First-principles data

Compound & Symmetry & Case & Theory & Result & experiment \\
\hline
Ga2Te5 & Cmc21 & temperature: 300 & r2SCAN+rVV10 & LTC in the direction of easiest heat flow at 300 K from the phonon Boltzmann equation at the r2SCAN level 5.71 W/(m·K); average LTC at 300 K excluding isotope scattering, from r2SCAN Boltzmann transport calculations 2.67 W/(m·K); fractional four-phonon contribution to the inverse lifetime of heat-carrying phonons at 300 K from Boltzmann transport theory at the r2SCAN level 10.8 %; mean free path above which phonons carry half of the heat at 300 K (Boltzmann transport, r²SCAN) 26.4 nm; a-axis lattice thermal conductivity at 300 K (r2SCAN, phonon BTE) 5.71 W/(m·K); κ_lat,b (300 K, BTE, r2SCAN) 1.49 W/(m·K) & - \\
Ba5SnBr4 & I4/m & - & r²SCAN & total magnetic moment per atom 0.00 μ_B/atom & - \\
germanium(II) selenide & Pbam & - & HSE & theoretical electronic band gap 0.71 eV & GeSe (Pnma): band gap 1.0 eV (single crystal, optical absorption) \\
YCu3S3 & R-3 & - & r²SCAN & elastic shear modulus 38 GPa; E 100 GPa & - \\
FeOCl-type zirconium chloronitride & - & - & r²SCAN & D_calc 3.79 g/cc; energy above the convex hull of competing phases 40 meV/atom; cohesion energy 5.99 eV per atom & - \\
Re2IrGaGe4 & P-4n2 & - & r²SCAN & D_calc 12.47 g/cc; energy above the convex hull of competing phases 124 meV/atom; cohesion energy 5.06 eV per atom & - \\
Ac2Rh3PdGe4 & P-4m2 & (001) surface & r²SCAN & surface energy γ 1.08 J/m^2 & - \\
CuTa3O8 & P-62m & - & r2SCANh & theoretical direct band gap 2.13 eV; theoretical SOC-corrected band gap 1.92 eV; D_calc 9.18 g/cc; energy above the convex hull of competing phases 78 meV/atom & - \\